Simulation summary

Compound; Symmetry; Case; Theory; Remark; Mean atomic volume [Å³/atom]; measured
SnGe3; R3m; -; GFN1-xTB (tight binding); -; 26.2; -
WMoS4; R3m; -; GFN1-xTB (tight binding); doubtful: it relaxed to a cell whose proportions differ from the given one's by over 8%; 17.2; -
AuPtEu2; Fm-3m; biaxially strained by +2.4% in the (001) plane; DFT-PBEsol; -; 23.3; -
ZnMg; P6_3/mmc; -1.2% strain applied along the [0001] axis; DFT-PBE; -; 18.1; -
W2NbTa; P2/m; -; DFT-PBE; -; 17.0; -
Zn3PBi; Pmm2; -; DFT-PBE; -; 22.8; -
AuAl2; I4/mcm; -; MACE-MPA-0 (machine-learned potential); -; 17.7; AuAl2 (Fm-3m): volume = 18.00 Å³/atom (diffraction)
PbSi3C2Ge2; P3m1; -; GFN1-xTB (tight binding); -; 17.3; -